Calculated properties

TiBe6Ge2O12 (P-1, triclinic) by r2SCAN, Reuss's bound at 300 K -> r2SCAN Reuss-averaged bulk modulus at 300 K 161.0 GPa
Tm6HoS8 (Fm-3m, cubic) by r2SCAN, Reuss's bound at 300 K -> r2SCAN Reuss-averaged bulk modulus at 300 K 90.5 GPa
La6Cu7ScO14 (R-3) by r2SCAN, Reuss's bound at 300 K -> r2SCAN Reuss-averaged bulk modulus at 300 K 108.0 GPa
ScSbO4 (Cmmm, orthorhombic) by r2SCAN, Reuss's bound at 300 K -> r2SCAN Reuss-averaged bulk modulus at 300 K 179.8 GPa
beryllium aluminum silicate (P6/mcc, hexagonal) by r2SCAN, Reuss's bound at 300 K -> r2SCAN Reuss-averaged bulk modulus at 300 K 181.7 GPa; vs expt.: bulk modulus 176.57 GPa (beryl, single crystal, 298 K, adiabatic, sample of density 2.724 g/cm3, Hill average from single-crystal elastic constants, ultrasonic pulse)
B21O24N5 (R32) by r2SCAN, Reuss's bound at 300 K -> r2SCAN Reuss-averaged bulk modulus at 300 K 2.1 GPa
TlPd (P6_3/mmc, hexagonal) by r2SCAN, Reuss's bound at 300 K -> r2SCAN Reuss-averaged bulk modulus at 300 K 78.2 GPa
BeLaB3O7 (Pc, monoclinic) by r2SCAN, Reuss's bound at 300 K -> r2SCAN Reuss-averaged bulk modulus at 300 K 167.8 GPa
alpha-yttrium disilicate by r2SCAN, Reuss's bound at 300 K -> r2SCAN Reuss-averaged bulk modulus at 300 K 128.5 GPa; vs expt.: Y2Si2O7 (γ, P21/c): bulk modulus 112 GPa (ceramic)
BeZn3Si2O8 (R3, rhombohedral) by r2SCAN, Reuss's bound at 300 K -> r2SCAN Reuss-averaged bulk modulus at 300 K 142.6 GPa
HfPtO4 (Imma, orthorhombic) by r2SCAN, Reuss's bound at 300 K -> r2SCAN Reuss-averaged bulk modulus at 300 K 173.2 GPa
beryllium aluminate (Pnma, orthorhombic) by r2SCAN, Reuss's bound at 300 K -> r2SCAN Reuss-averaged bulk modulus at 300 K 226.4 GPa; vs expt.: bulk modulus 240 GPa (single crystal, aggregate average of measured single-crystal elastic constants)